First-principles data

[DFT-PBE] IrCo (P-6m2), 1 + 1 superlattice (remark: not the ground state): density of states N(E) averaged over approximately EF ± 0.4 eV = 1.286 states/eV per atom, spin polarization near the Fermi level = 5.98 %, maximum local spin moment = 1.560 μB
[PBE+D3(BJ)] WSSe, two-dimensional (2D) nanosheet, two layers, parallel, S over Se: calculated energy band gap = 1.11 eV
[DFT-PBEsol] Pb2TlKI6 (Amm2), 1 + 1 superlattice: enthalpy of formation = -0.97 eV per atom
[DFT-PBEsol] Ni2PdCoGe2Si2 (Pm), 1 + 1 superlattice: enthalpy of formation = -0.49 eV per atom
[DFT-PBEsol] PtSnS2SeTe (Pm), 1 + 1 superlattice: cell volume per atom = 22.5 Å3/atom
[PET-MAD-S 1.6 (machine-learned potential)] VWTaTiC2 (Pm), 1 + 1 superlattice: Hill-averaged shear modulus GH = 106.2 GPa, VRH Young's modulus = 277.1 GPa, largest normal-mode wavenumber at the simulation cell's Brillouin-zone center = 744.6 cm⁻¹, isotropic Poisson ratio (VRH) = 0.305, longitudinal acoustic velocity (polycrystalline average) = 5.903 km s⁻¹, S-wave velocity of the polycrystalline material = 3.128 km s⁻¹
[DFT-PBEsol] GaAlSb2 (P3m1): crystal density = 4.897 g/cm^3, mean nearest-neighbour (NN) spacing = 2.653 Å, length of lattice vector a = 4.325 Å, c = 7.121 Å, mean bond length at the Al site for 4-fold coordination = 2.659 Å
[DFT-PBE] WGaB (Cmcm): cell volume per atom = 11.9 Å3/atom
[PET-OMAD-S (machine-learned potential)] 4H-zinc selenide (P63mc): cell volume per atom = 22.4 Å3/atom [experimental value: ZnSe (F-43m): volume 22.55 Å³/atom (diffraction)]
[r2SCAN+D3(BJ)] ZrHfS2SeTe (Pm), 2 + 2 superlattice: cell volume per atom = 25.5 Å3/atom
[GW (G₀W₀@PBE)] marcasite iron disulfide: calculated energy band gap = 0.76 eV
[PBE+D3(BJ)] SnVSe2S2 (P-3m1), 4 + 4 superlattice: cell volume per atom = 20.9 Å3/atom